First-principles data

Q: What does PET-OMat-S+D3(BJ) (machine-learned potential) give for CdBiS2Br [C2/m, #12]?
A: The volume is 24.6 Å³ per atom.
In the lab, it shows a volume of 24.94 Å³/atom (293 K, diffraction).

Task: estimate the DFT-LDA result for PtPd2Ga [Fmmm].
Answer: volume 14.2 Å³ per atom

Q: What does DFT (PBEsol) give for ScAuS2 [P3m1, #156]?
A: The lowest optical phonon at the zone centre (negative if imaginary) is -45.76 cm⁻¹.

Task: estimate the HSE06 hybrid DFT result for RbScZnBr6 [P312, #149].
Answer: theoretical band gap 4.24 eV

Task: estimate the DFT (PBEsol) result for AlY2Sc [P4/mmm, #123].
Answer: elastic Debye temperature 289.9 K

Q: What does HSE06 hybrid DFT give for NaFeSe3 [R-3, #148]?
A: The largest spin moment on one atom is 3.387 μB.

Q: What does HSE06 hybrid DFT give for SrN3Br [P21/m, #11] (remark: doubtful)?
A: The hole mass (harmonic mean over directions) is 1.128 m_e.

Task: estimate the DFT (PBEsol) result for In2PSb [C2/m].
Answer: transverse speed of sound in a polycrystal 1.857 km/s and elastic Debye temperature 215.9 K

Q: What does PBEsol+D3(BJ) give for Mg2BeS3 [Cc, #9]?
A: The energy of formation is -1.35 eV per atom.

Q: What does r2SCAN meta-GGA give for Li2Ba2ZrSe3S2 [C2/m, #12]?
A: The mean distance from S to its 2 nearest neighbours is 2.604 Å and the mean distance from Se to its 2 nearest neighbours is 2.482 Å.

Q: What does r2SCAN meta-GGA give for MgCdSi2As4 [I-4, #82] (+1.2% uniaxial strain along [110])?
A: The lattice constant c is 10.74 Å, the density is 4.306 g/cm³, the mean distance to the nearest neighbour is 2.430 Å, the shortest distance from Mg to its first shell of neighbours is 2.612 Å, the longest distance from Mg to its first shell of neighbours is 2.622 Å and the mean transverse strain is -0.396 %.

Task: estimate the SCAN+rVV10 result for CsLaO2 [P63/mmc, #194] (on the lattice of FrLaO2).
Answer: theoretical smallest direct gap 3.325 eV